MS2 gives the point defect Se$_{Sn}$ (q = 0) in SnZrS$_3$Se (P3m1) (24-atom cell, from the pure elements) (remark: doubtful: it includes the strain energy of another functional's geometry) a defect formation enthalpy ΔH$_f$ of 2.20 eV.
r2SCAN gives MoNbN$_2$ (P$\bar{6}$m2) (remark: without LO-TO splitting) a highest phonon wavenumber at q = 0 (without LO–TO splitting) of 596 cm^-1.
PET-OMat-S+D3(BJ) (machine-learned potential) predicts that a sheet of AlCl3 (C2/m) (3 layers) has a cleavage energy E$_{cl}$ of 0.20 J/m^2.
rVV10 gives the (1 0 0) face of PbSnBa$_2$O$_6$ (I4/m) (8.9 Å film) an E$_{vac}$ − E$_{VBM}$ of 6.01 eV.
LDA predicts that the (11-20) surface of GaAlAsSb (R3m) (6.2 Å film) has an E$_{vac}$ − E$_F$ of 5.14 eV.
LDA gives the point defect Te$_{Zn}$ (q = 0) (site 2 of 5) in Zn$_5$CdSe$_5$Te (Cm) (36-atom cell, from the pure elements) (remark: doubtful: it includes the strain energy of another functional's geometry) a defect formation enthalpy ΔH$_f$ of 2.76 eV.
PBEsol predicts that IrTe$_2$ (C2/m) has a formation energy per atom of -0.32 eV/atom.
PET-OMat-S+D3(BJ) (machine-learned potential) gives Zr substituting for La in hexagonal La2O3 (P-3m1) (1 in 12) a substitutional energy of 1.21 eV.
PBE+D3(BJ) predicts that a sheet of 2H-TaS$_2$ (P6$_3$/mmc) (2 layers) has an average nearest-neighbor distance of 2.469 Å, a distance between the outermost atomic planes of 9.171 Å and an average interlayer spacing of 6.033 Å.
r2SCAN predicts that MoCr2Ge6 (C222) has a formation energy per atom of 0.16 eV/atom.
PBEsol predicts that Ti4C3N (Pm-3m) has a density of states N(E) averaged over approximately E$_F$ ± 0.4 eV of 0.248 states/eV per atom.
SevenNet-0 (machine-learned potential) predicts that BaCaZrTiO6 (F-43m) has a V/N of 13.6 Å^3/atom.
HSE06 gives CsRbSnI6 (F-43m) (remark: doubtful: it includes the strain energy of another functional's geometry) a Cs$_2$SnI$_6$–Rb$_2$SnI$_6$ mixing energy (Fm$\bar{3}$m endmembers as reference) of 0.295 meV atom⁻¹.
PBE predicts that the (1 0 0) face of MoGeSi (I4mm) (8.2 Å film) has an average nearest-neighbor distance of 2.600 Å, a vertical distance between the film's topmost and bottommost nuclei of 6.693 Å and a smallest interatomic separation of 2.536 Å.
LDA predicts that NaLiTaNbO6 (R3) (remark: doubtful: it includes the strain energy of another functional's geometry) has a Li$_2$TaNbO$_6$–Na$_2$TaNbO$_6$ mixing energy (R3 endmembers as reference) of 17.17 meV atom⁻¹.
MACE-MPA-0 (machine-learned potential) predicts that TiMo3CN (Imm2) has a frequency of the lowest Γ-point optical mode (negative values denote imaginary frequencies) of 100.6 cm^-1.
r2SCAN gives a neutral Te-on-Se antisite in a sheet of ScSbSeTe2 (35-atom cell, from the pure elements) a defect formation enthalpy ΔH$_f$ of 0.19 eV.
PBE gives the (11$\bar{2}$0) face of NaYOS (P3m1) (8.5 Å film) an E$_{vac}$ − E$_{VBM}$ of 4.80 eV.
PBEsol gives TiZrSr$_2$O$_6$ (I4/m) a unit-cell parameter a of 5.610 Å, a unit-cell edge length c of 8.077 Å, a mass density of 5.361 g/cc, an average nearest-neighbor distance of 2.096 Å and a smallest interatomic separation of 1.958 Å.
RPBE gives the (111) surface of Cu (Fm-3m) (8.4 Å film) a density of states N(E) averaged over approximately E$_F$ ± 0.2 eV of 0.340 states/eV per atom.
WC predicts that Ga$_4$PN$_3$ (P$\bar{4}$3m) (remark: doubtful: it includes the strain energy of another functional's geometry) has a GaN–GaP mixing energy (F$\bar{4}$3m endmembers as reference) of 195.6 meV atom⁻¹.
PBEsol predicts that the (100) surface of CaAg (Cmcm) (4.0 Å film) has a density of states N(E) averaged over approximately E$_F$ ± 0.2 eV of 0.447 states/eV per atom.
TPSS gives ScTi2N3 (Immm) a calculated energy band gap of 0.00 eV.
PBE predicts that the (0 1 0) face of In$_2$Sc$_2$YN$_5$ (Immm) (4.7 Å film) has a calculated energy band gap of 1.00 eV.
PBEsol predicts that the point defect Vac$_{N}$ (q = 0) in WN (P6$_3$/mmc) (32-atom cell) has a density of states N(E) averaged over approximately E$_F$ ± 0.4 eV of 0.346 states/eV per atom.
PW91 gives α-GeTe (R3m) a calculated energy band gap of 0.58 eV. Measurements on it find a band gap of 0.6 eV (distorted rock salt).
rev-vdW-DF2 gives Sn$_2$GeSe$_6$ (P$\bar{3}$1m) a formation energy per atom of -0.26 eV/atom.
PBE gives the (10-10) surface of wurtzite GaP (P63mc) (13.5 Å film) an electron affinity χ of 3.85 eV. As measured, GaP (cubic, F-43m) has an electron affinity of 3.8 eV.
PBE predicts that the point defect Te$_{i}$ (q = 0) in CdMg$_3$Te$_4$ (P$\bar{4}$3m) (32-atom cell, from the pure elements) has a defect formation enthalpy ΔH$_f$ of 1.47 eV.
PBE0@PBE gives the (0 1 0) face of Cd$_4$PbS$_5$ (C2/m) (5.8 Å film) (remark: doubtful) a calculated energy band gap of 1.35 eV.
PW91 predicts that the (11$\bar{2}$0) face of WC-type CrC (4.0 Å film) (remark: doubtful) has an E$_{vac}$ − E$_F$ of 4.36 eV.
LDA gives GaScIn$_2$O$_6$ (R3) (remark: doubtful: it includes the strain energy of another functional's geometry) a formation energy per atom of -2.45 eV/atom.